{"formula": "SnZrNb2S8", "sg": "P3m1", "case": "+0.8% biaxial strain in the (0001) plane", "xc": "PBE+D3(BJ)", "density of states within about 0.4 eV of the Fermi level [states/eV per atom]": 0.355, "energy relative to the unstrained cell [meV/atom]": 1.423, "mean in-plane stress, positive in tension [GPa]": 1.358}
{"formula": "ordered W0.5Mo0.5S2", "case": "two-dimensional structure, +1.5% biaxial strain in its plane", "xc": "PBEsol+SOC", "theoretical smallest direct gap [eV]": 1.512}
{"formula": "Ba2ZrTiO6", "sg": "Fm-3m", "xc": "DFT (PBE)", "remark": "doubtful: it includes the strain energy of another functional's geometry", "formation energy [eV per atom]": -3.18}
{"formula": "ZrSSe", "case": "two-dimensional structure", "xc": "HSE06@PBE", "remark": "doubtful", "electron affinity [eV]": 4.67}
{"formula": "Al2AsP", "sg": "P-4m2", "xc": "GW (G0W0 from PBE)", "theoretical smallest direct gap [eV]": 2.153}
{"formula": "Cd4S2SeTe", "sg": "No. 160", "case": "+2% biaxial strain in the (0001) plane", "xc": "DFT (PBEsol)", "volume [Å³ per atom]": 28.5}
{"formula": "Na2Au2PbGe", "sg": "No. 8", "case": "+4.5% biaxial strain in the (001) plane", "xc": "DFT (r2SCAN)", "theoretical band gap [eV]": 0.00}
{"formula": "In2Ga2AlSb5", "sg": "No. 160", "case": "+0.75% biaxial strain in the (0001) plane", "xc": "DFT (PBE)", "lowest optical phonon at the zone centre (negative if imaginary) [cm⁻¹]": 27.23}
{"formula": "ZrTaWSi6", "sg": "No. 3", "xc": "RPBE", "density of states within about 0.2 eV of the Fermi level [states/eV per atom]": 0.305}
{"formula": "Ti4CN3", "sg": "No. 12", "case": "+1.5% biaxial strain in the (001) plane", "xc": "GFN1-xTB (tight binding)", "energy relative to the unstrained cell [meV/atom]": 5.712, "mean in-plane stress, positive in tension [GPa]": 5.762}
{"formula": "Mo4S5Se3", "sg": "Pm", "case": "+1.6% biaxial strain in the (001) plane, other dimensions held", "xc": "GFN1-xTB (tight binding)", "hole mass (harmonic mean over directions) [m_e]": 1.573}
{"formula": "magnesia", "sg": "No. 223", "xc": "DFT (PBEsol)", "volume [Å³ per atom]": 14.5, "observed": "MgO (Fm-3m): volume 9.34 Å³/atom (diffraction)"}
{"formula": "15R-silicon carbide", "xc": "GFN1-xTB (tight binding)", "volume [Å³ per atom]": 11.3, "observed": "SiC (P3m1): volume 10.35 Å³/atom (diffraction)"}
{"formula": "NbCoCu", "sg": "Imma", "case": "+1.6% biaxial strain in the (001) plane", "xc": "DFT (PBEsol)", "volume [Å³ per atom]": 12.9}
{"formula": "1T-PtSe2", "sg": "P-3m1", "case": "+2.4% biaxial strain in the (0001) plane, other dimensions held", "xc": "r2SCAN+rVV10", "remark": "doubtful: it relaxed to a cell whose proportions differ from the given one's by over 8%", "density of states within about 0.2 eV of the Fermi level [states/eV per atom]": 0.110, "energy relative to the unstrained cell [meV/atom]": 16.92, "mean in-plane stress, positive in tension [GPa]": 5.095}
{"formula": "palladium", "sg": "No. 225", "xc": "DFT (LDA)", "volume [Å³ per atom]": 14.2, "observed": "volume 14.71 Å³/atom (diffraction)"}